DFT-PBEsol gives HgS (space group P42/mnm) an average volume per atom of 27 Å3/atom. In experiments on HgS (F-43m), the volume is 25.05 Å³/atom (diffraction).
DFT-PBEsol gives AsNb2P (space group Cm) an average volume per atom of 16 Å3/atom.
optB88-vdW predicts that AlGaIn2P3Sb (space group Cm) (+2% (001) biaxial strain) has an average volume per atom of 26 Å3/atom.
DFT-PBEsol predicts that Pb4S3Se2Sn (space group Imm2) has an average volume per atom of 26 Å3/atom.
DFT-HSE06 gives CuLuO2 (space group R-3m) an average volume per atom of 15 Å3/atom.
GFN1-xTB (tight binding) predicts that Al2GaP3 (space group C2221) has an average volume per atom of 22 Å3/atom.
SCAN+rVV10 gives In3NbO4 (space group Imm2) an average volume per atom of 18 Å3/atom.
MACE-MPA-0+D3(BJ) (machine-learned potential) gives CrCuO2 (space group Cmcm) (at 3 gigapascals) (remark: doubtful: it relaxed to a cell whose proportions differ from the given one's by over 8%) an average volume per atom of 11 Å3/atom. In the lab, CrCuO2 (R-3m) at ambient pressure shows a volume of 10.91 Å³/atom (diffraction).
DFT-r2SCAN predicts that CaRhSi (space group P4/nmm) has an average volume per atom of 20 Å3/atom.
rev-vdW-DF2 predicts that 1T-Se2Ta (space group P-3m1) has an average volume per atom of 22 Å3/atom. As measured, Se2Ta (P63/mmc) has a volume of 21.58 Å³/atom (diffraction).
DFT-PBEsol gives GaVO4 (space group Cmcm) an average volume per atom of 11 Å3/atom.
PET-OMat-S (machine-learned potential) gives FeMnZn4 (space group P4/mmm) an average volume per atom of 14 Å3/atom.
DFT-PBEsol predicts that Hf4SeTe3 (space group C2) has an average volume per atom of 22 Å3/atom.
TM gives Ge2Pt (space group Fm-3m) an average volume per atom of 18 Å3/atom. Measurements on Ge2Pt (Pnnm) find a volume of 17.39 Å³/atom (diffraction).
PET-OMAD-S (machine-learned potential) predicts that AgGaHg2S3Se (space group Cm) has an average volume per atom of 24 Å3/atom.
DFT-r2SCAN predicts that Al2BGaP4 (space group Pmm2) (at 4.5 gigapascals) has an average volume per atom of 17 Å3/atom.
SCAN gives CaRuSi2 (space group P4/mmm) an average volume per atom of 16 Å3/atom.
SOGGA gives Hf3Ag2AuZn6 (space group Immm) an average volume per atom of 16 Å3/atom.
PET-OMat-S (machine-learned potential) gives Cd3GeN (space group Pm-3m) an average volume per atom of 20 Å3/atom.
BEEF-vdW gives 1T-SiTe2 (-2% uniaxial deformation along [11-20]) an average volume per atom of 29 Å3/atom.
DFT-r2SCAN predicts that In4AlAs3Sb2 (space group R3m) has an average volume per atom of 30 Å3/atom.
MACE-MPA-0 (machine-learned potential) predicts that O4PtSe (space group I-4) has an average volume per atom of 15 Å3/atom.
DFT-HSE06 gives Al4N3As (space group Pmm2) an average volume per atom of 13 Å3/atom.
DFT-PBEsol predicts that Be2SSe4Zn3 (space group R3m) has an average volume per atom of 20 Å3/atom.
r2SCAN+rVV10 gives MgLu2RhO6 (space group R-3) an average volume per atom of 11 Å3/atom.
DFT-HSE06 predicts that CsLiMgO2 (space group C2/m) has an average volume per atom of 15 Å3/atom.
PET-MAD-S 1.6+D3(BJ) (machine-learned potential) predicts that AlAsSiSe (space group P3m1) (+2% uniaxial strain along [11-20]) has an average volume per atom of 24 Å3/atom.
OFR2 predicts that Pt5In (space group P-62m) has an average volume per atom of 16 Å3/atom.
r2SCAN+D3(BJ)-ATM gives Ruddlesden-Popper Ba2SnO4 (space group I4/mmm) an average volume per atom of 16 Å3/atom. As measured, it has a volume of 16.17 Å³/atom (diffraction).
PET-OMat-S (machine-learned potential) gives MgSc2Sn (space group P4/mmm) an average volume per atom of 22 Å3/atom.
DFT-HSE06 gives CHf3N3Zr (space group Pm-3m) an average volume per atom of 12 Å3/atom.
r2SCAN-L gives PtRu (space group P4/mmm) an average volume per atom of 15 Å3/atom.